DFT results

Task: estimate the PBEsol result for CdI2-type NiO2 (-3% [0001] uniaxial strain).
Answer: calculated band gap 0.9 eV

Task: estimate the revTPSS result for Au3BiO6 in Cmmm.
Answer: calculated band gap 0.0 eV

Task: estimate the r²SCAN+D3(BJ) result for CH4N2Se in Pnma.
Answer: calculated band gap 3.3 eV

Task: estimate the HSEsol result for Bi3SbSeTe5 in Pm (biaxial ε∥ = +0.5%, (001) plane).
Answer: calculated band gap 0.5 eV

Q: What does DD-RSH-CAM give for GeCl2Br2 in C2/c (at 6 gigapascals)?
A: The calculated band gap is 5.6 eV.

Q: What does PBE0 give for Na6AsPS8 in Pm (-1% [001] uniaxial strain)?
A: The calculated band gap is 4.2 eV.

Q: What does GW (G0W0@r²SCAN) give for TiAs2O6F2 in P-3m1 (in the unit cell of TiP2O6F2)?
A: The calculated band gap is 5.2 eV.

Q: What does mBJ give for KHF2 in P63/mmc (in the unit cell of TlHF2)?
A: The calculated band gap is 12.4 eV.

Q: What does HSE06 give for rock-salt SnTe?
A: The calculated band gap is 0.2 eV.
As measured, it has a band gap of 0.18 eV (rock salt).

Q: What does HSE06 give for Ga3In3P2Sb4 in Cm (-3% biaxial strain in the (001) plane)?
A: The calculated band gap is 0.2 eV.

Task: estimate the PBEsol+DMFT result for ZrCo2Ga Heusler alloy ((001) plane strained biaxially by +2%, remaining dimensions unchanged).
Answer: calculated band gap 0.0 eV

Task: estimate the HSE06 result for La3FeSn in P4mm.
Answer: calculated band gap 0.0 eV